First-principles data

Q: What does DFT-HSE06 give for Sc4AuCuAgCd in R-3m (2 + 2 superlattice)?
A: The volume is 19.8 Å³/atom.

Q: What does LAK give for Cs2Pb2AsP in R3m (2 + 2 superlattice)?
A: The volume is 39.2 Å³/atom.

Q: What does DFT-r2SCAN give for monoclinic ordered AgIn0.5Ga0.5O2 in P2/c, #13 (2 + 2 superlattice)?
A: The energy of formation is -1.34 eV/atom.

Task: estimate the DFT-HSE06 result for monoclinic Ta2YLaO8 in P2/c, #13 (2 + 2 superlattice).
Answer: volume 13.0 Å³/atom

Task: estimate the MACE-MPA-0 (machine-learned potential) result for Ti6InSn in Pmm2 (1 + 1 superlattice).
Answer: bulk modulus 120 GPa

Task: estimate the DFT-HSE06 result for tetragonal Sn2Co4CuMn in P4/mmm, #123 (2 + 2 superlattice) (remark: doubtful: it relaxed to a cell whose proportions differ from the given one's by over 8%).
Answer: energy of formation -0.05 eV/atom

Q: What does DFT-PBEsol give for rhombohedral GaIr3Y2 in R-3m, #166?
A: The bulk modulus is 179 GPa.

Q: What does DFT-PBEsol give for monoclinic GaMnB in C2/m, #12?
A: The transverse speed of sound in a polycrystal is 4.038 km/s and the elastic Debye temperature is 614.9 K.

Task: estimate the DFT-PBEsol result for cubic perovskite barium zirconate.
Answer: density 6.277 g/cm³, mean distance to the nearest neighbour 2.264 Å, lattice constant a 4.182 Å and mean distance from Zr to its 6 nearest neighbours 2.091 Å
When it is measured, the density is 6.26 g/cm³ (pycnometry) and a = 4.195 Å (cubic perovskite, powder, XRD Rietveld refinement).

Q: What does DFT-r2SCAN give for TiAu2 in I4/mmm?
A: The density of states within about 0.4 eV of the Fermi level is 0.512 states/eV per atom, the spin polarisation near the Fermi level is 43.23 % and the largest spin moment on one atom is 0.451 μB.

Q: What does DFT-r2SCAN give for tetragonal FeAlAgCuS4 in I-4, #82 (1 + 1 superlattice) (remark: not the ground state)?
A: The largest spin moment on one atom is 3.616 μB.

Q: What does RPA@r²SCAN give for tetragonal InAlPt in P4/nmm, #129 (1 + 1 superlattice)?
A: The energy of formation is -0.71 eV/atom.

Task: estimate the TASK result for monoclinic CeCs2I5Br in Cm, #8.
Answer: calculated band gap 1.05 eV

Q: What does DFT (LDA) give for orthorhombic nickel monosilicide (NiSi) in Pmmn, #59?
A: The density of states within about 0.4 eV of the Fermi level is 0.282 states/eV per atom.

Q: What does DFT-r2SCAN give for hexagonal GaTaNb in P6_3/mmc, #194?
A: The calculated band gap is 0.00 eV.

Task: estimate the DFT-r2SCAN result for monoclinic Pd5Ta in C2/m, #12.
Answer: mean distance from Pd to its 12 nearest neighbours 2.780 Å

Task: estimate the DFT (LDA) result for orthorhombic IrAgBa2S4 in Amm2, #38 (2 + 2 superlattice).
Answer: energy of formation -1.25 eV/atom

Q: What does DFT-r2SCAN give for scheelite-type barium molybdate?
A: The density is 4.913 g/cm³, the mean distance to the nearest neighbour is 1.937 Å, the lattice constant a is 5.619 Å, the lattice constant c is 12.73 Å and the mean distance from Mo to its 4 nearest neighbours is 1.776 Å.
As measured, it has a density of 4.975 g/cm³ (298 K) and a = 5.62, c = 12.82 Å (scheelite, X-ray diffraction).

Task: estimate the DFT-HSE06 result for Rb6TeSe5 in P31m.
Answer: calculated band gap 1.71 eV

Task: estimate the DFT-r2SCAN result for PtRhCo8 in P21/m (2 + 2 superlattice).
Answer: density of states within about 0.4 eV of the Fermi level 0.891 states/eV per atom, spin polarisation near the Fermi level -68.54 % and largest spin moment on one atom 1.932 μB

Q: What does MACE-MPA-0 (machine-learned potential) give for hexagonal La2O3 in P-3m1?
A: The volume is 16.5 Å³/atom.
Measurements on La2O3 (Ia-3) find a volume of 18.62 Å³/atom (diffraction).

Q: What does vdW-DF-cx give for monoclinic AgNiCu2Co2 in Cm, #8 (2 + 2 superlattice)?
A: The density of states within about 0.4 eV of the Fermi level is 0.893 states/eV per atom, the spin polarisation near the Fermi level is -57.53 % and the largest spin moment on one atom is 1.622 μB.

Q: What does vdW-DF give for LaCoGa2Bi in P4/mmm?
A: The elastic constant C33 is 82.50 GPa, the elastic constant C44 is 14.48 GPa, the Poisson's ratio (Hill average) is 0.319, the longitudinal speed of sound in a polycrystal is 3.344 km/s, the transverse speed of sound in a polycrystal is 1.725 km/s and the elastic Debye temperature is 196.6 K.

Q: What does DFT (LDA) give for TiGe in Pnma?
A: The density of states within about 0.4 eV of the Fermi level is 0.457 states/eV per atom.

Q: What does PET-MAD-S 1.6 (machine-learned potential) give for Os8AlGa in P4/m (1 + 1 superlattice)?
A: The bulk modulus is 321 GPa.

Q: What does DFT (LDA) give for tetragonal Ga4Co2Mn in P4/mmm, #123 (remark: doubtful: it includes the strain energy of another functional's geometry)?
A: The energy of formation is -0.27 eV/atom.

Q: What does DFT-HSE06 give for triclinic HfZr2GeO8 in P-1, #2 (2 + 2 superlattice)?
A: The onset of strong absorption (10 per μm) is 6.078 eV, the reflectance at 589 nm is 12.36 %, the refractive index at 589 nm is 2.085, the extinction coefficient at 589 nm is 0.000, the refractive index at 193 nm is 2.710 and the extinction coefficient at 193 nm is 0.332.

Q: What does SevenNet-0 (machine-learned potential) give for tetragonal AuCuBa4As2 in P4/mmm, #123 (1 + 1 superlattice)?
A: The energy of formation is -0.77 eV/atom.

Task: estimate the PET-MAD-S 1.6 (machine-learned potential) result for tetragonal Ga3BaGe in I4mm, #107.
Answer: bulk modulus 49 GPa

Q: What does rev-vdW-DF2 give for CsCl-type AlPd?
A: The volume is 14.4 Å³/atom.

Q: What does MACE-MPA-0 (machine-learned potential) give for A15 PdTi3?
A: The volume is 16.2 Å³/atom.

Task: estimate the PET-OMAD-S (machine-learned potential) result for orthorhombic AgYMgLi in Pmm2, #25 (2 + 2 superlattice).
Answer: energy of formation -0.14 eV/atom